Simulation summary

We ran LAK on the (010) surface of ScAlN2 in C2/m (7.6 Å film) and found that its ionization energy is 4.0 eV.
We ran r2SCAN on the (001) surface of beta-Ag2Te in P21/c (15.2 Å film) and found that its ionization energy is 4.3 eV.
When a 2D sheet of As2Te3 is calculated with HSE06@PBE, the ionization energy is 5.3 eV.
When a 2D sheet of CdCl2 in R-3m (1 monolayer) is calculated with LDA, the ionization energy is 8.1 eV.
We ran PBE on AlInPSb (11-20) in P3m1 (8.5-Å-thick slab) and found that its ionization energy is 4.9 eV.
We ran HSE06+D3(BJ) on InScCdO4 (11-20) in R3m (3.5-Å-thick slab) and found that its ionization energy is 7.0 eV.
When a (110)-oriented film of InAs (thickness ≈ 9 Å, Sb substituted for the outermost As) is calculated with PBEsol, the ionization energy is 4.4 eV.
When AlPS4 (1 0 0) in I-4 (8.3-Å-thick slab) is calculated with r2SCAN, the ionization energy is 6.7 eV.
When the (001) surface of Ta2O5 in C2/m (13.8 Å film) is calculated with LAK, the ionization energy is 6.7 eV.
When Cd2SeTe (11-20) in R3m (6.7-Å-thick slab) is calculated with PBE, the ionization energy is 5.4 eV.
When the (0001) surface of beta-Si3N4 in P63/m (4.4 Å film) is calculated with HSE06@PBE, the ionization energy is 6.7 eV.
When the (11-20) surface of WSiC2 in R3m (6.2 Å film) is calculated with PBEsol, the ionization energy is 4.8 eV.
We ran PBE on Ta2CaO6 (1 0 0) in P4_2/mnm (7.4-Å-thick slab) and found that its ionization energy is 7.6 eV.
We ran r²SCAN+D3(BJ) on a sheet of Mo2S3Se in Pm (2 layers) (remark: doubtful) and found that its ionization energy is 5.1 eV.
When a 2D sheet of SnZrS4 in P2/m (2L) is calculated with revPBE, the ionization energy is 6.5 eV.
When the (0001) face of corundum (Al2O3) (4.3-Å-thick slab) is calculated with LDA, the ionization energy is 6.0 eV.
We ran PBE+D3(BJ) on a 2D sheet of CuI in P3m1 (2L) and found that its ionization energy is 4.7 eV. In experiments on CuI (F-43m), the ionisation energy is 5.2 eV.
When GaSc2N3 (10-10) in P-3m1 (5.4-Å-thick slab) is calculated with PBE, the ionization energy is 5.2 eV.
When HfGeO4 (1 0 0) in Cmmm (6.5-Å-thick slab) is calculated with optB88-vdW, the ionization energy is 8.2 eV.
When a sheet of InGaSeTe in Cm (2 layers) is calculated with HSE06@PBE, the ionization energy is 5.5 eV.
When AlGaN2 (1 0 0) in Pmn2_1 (9.5-Å-thick slab) is calculated with PBEsol+D3, the ionization energy is 5.9 eV.
When a sheet of Hf2SSe3 in Pm (2 layers) is calculated with LDA, the ionization energy is 5.8 eV.
We ran HSE06 on alpha-quartz GeO2 (0001) in P3_221 (9.6-Å-thick slab) and found that its ionization energy is 9.6 eV.
We ran r2SCAN on WP (1 0 0) in I4_1md (9.6-Å-thick slab) and found that its ionization energy is 5.0 eV.
When orthorhombic Ta3N5 (0 0 1) (10.3-Å-thick slab) is calculated with PBE, the ionization energy is 4.8 eV. When Ta3N5 (orthorhombic, Cmcm) is measured, the ionisation energy is 6.2 eV (nanostructure, UPS).
When the (010) surface of GeSiN2O in Cm (4.5 Å film) is calculated with HSEsol, the ionization energy is 7.1 eV.
When the (1 0 0) face of stishovite (SiO2) in P4_2/mnm (12.6-Å-thick slab) is calculated with HSE06@PBE, the ionization energy is 9.9 eV. Experiment gives SiO2 (amorphous) an ionisation energy of 9.4 eV.
When a sheet of InGaSe2 in P63mc (3 layers) is calculated with r²SCAN+D3(BJ) (remark: doubtful), the ionization energy is 6.0 eV.
We ran PBE+D4 on GaInN2 (11-20) in P3m1 (8.4-Å-thick slab) and found that its ionization energy is 5.4 eV.
We ran LDA on Cd3S2Se (11-20) in P3m1 (4.3-Å-thick slab) and found that its ionization energy is 6.1 eV.
When AlGa5N6 (10-10) in P31m (14.4-Å-thick slab) is calculated with r2SCAN, the ionization energy is 6.1 eV.
We ran HSEsol on a 2D sheet of BiSbTe3 in R3m (1 monolayer) (remark: doubtful) and found that its ionization energy is 5.6 eV.